Simulation summary

compound & space group & functional & remark & formation energy per atom [eV/atom] & lab value \\
\hline
tetragonal TiAuCu2 & P4/mmm & DFT-PBEsol & - & -0.11 & - \\
RbK3Se2Br12 & P-4m2 & DFT-PBE & - & -1.00 & - \\
TaRuCoAl & P4mm & DFT-PBE & - & -0.48 & - \\
cubic NiCu & Pm-3m & optB88-vdW & doubtful: it includes the strain energy of another functional's geometry & 0.08 & - \\
tetragonal Bi2O2Se (bismuth oxyselenide) & I4/mmm & r²SCAN+rVV10 & doubtful: it includes the strain energy of another functional's geometry & -1.13 & formation enthalpy -438 kJ/mol (give or take 0.035, at 298 K, from decomposition pressures) \\
cubic Ca6SnPbO2 & Fm-3m & DFT (LDA) & - & -1.93 & - \\
orthorhombic Ta2NbGe4Si2 & C222 & DFT-PBEsol & - & -0.44 & - \\
trigonal Ti2VCN2 & P-3m1 & DFT-PBE & doubtful & -1.23 & - \\
orthorhombic BaSrTiNbO6 & Pmmm & DFT-PBEsol & - & -3.33 & - \\
ZrGeO4 & Cmmm & SevenNet-0+D3(BJ) (machine-learned potential) & - & -2.51 & - \\
WGe2 & I4/mmm & r²SCAN+rVV10 & doubtful: it includes the strain energy of another functional's geometry & 0.10 & - \\
SnGeSi2O8 & C2 & RPBE & doubtful: it includes the strain energy of another functional's geometry & -1.85 & - \\